PBE+D3 run on ordered BiSbS1.5Se1.5 (#1) finished: volume = 26.7 Å³ per atom
DFT-HSE06 run on PbSe, thin film exposing the (001) face, about 9 Å thick, with Sr for the outermost Pb finished: theoretical band gap = 1.81 eV
SCAN run on ScF3 (R-3c) (remark: doubtful: it includes the strain energy of another functional's geometry) finished: E_f = -4.27 eV per atom; vs expt.: ScF3 (Pm-3m): formation enthalpy = -1629 kJ/mol, or -4.221 eV/atom (298.15 K, fluorine calorimetry)
r2SCAN+D3(BJ) run on InBi (#129) finished: density of states within about 0.4 eV of the Fermi energy = 0.279 states/eV per atom
DFT-PBE run on ordered Ge2.5Si0.5N4 (#6), neutral O in an interstitial position (O_i), 28-atom cell finished: maximum atomic displacement in the host lattice = 0.516 angstrom
HSE06@PBE run on MoSeTe (#186), two-dimensional crystal, 2 layers finished: theoretical direct band gap = 1.338 eV
DFT-PBE run on TiCu (P-6m2) finished: lowest optical phonon frequency at Γ (imaginary shown as negative) = 117.5 cm-1
MACE-MPA-0+D3(BJ) (machine-learned potential) run on ordered Sb2Se1.5Te1.5 (#6) finished: volume = 28.7 Å³ per atom